Experimentally, SnSe (Fm-3m) has a volume of 27.27 Å³/atom (diffraction). Experimentally, SnSe (Pnma) has a formation enthalpy of -21.5 kcal/mol (298 K). the learned potential PET-MAD, at its own relaxed structure and not DFT's gives rocksalt SnSe (Fm-3m) a V0 (MLIP-relaxed structure) of 27.39 Å^3/atom, a formation energy ΔEf with structures relaxed and evaluated by a machine-learned interatomic potential of -0.419 eV per atom and a machine-learned force field energy above the hull of competing phases at MLFF-optimised geometries of 35 meV/atom.
r2SCAN+rVV10 predicts that SnSiF (P-1) has a theoretical density of 4.46 g/cm3, an energy relative to competing phases of 96 meV/atom, a cohesive energy of the solid of 4.38 eV per atom and a DOS at EF of 0.15 per eV per atom.
r2SCAN+rVV10 gives GaCrMoTe4 (P3m1) a ΔHf of -0.32 eV per atom.
r2SCAN predicts that SnGeSi2 (P-1) (no spin) has a theoretical density of 4.21 g/cm3 and a DOS at EF of 0.09 per eV per atom.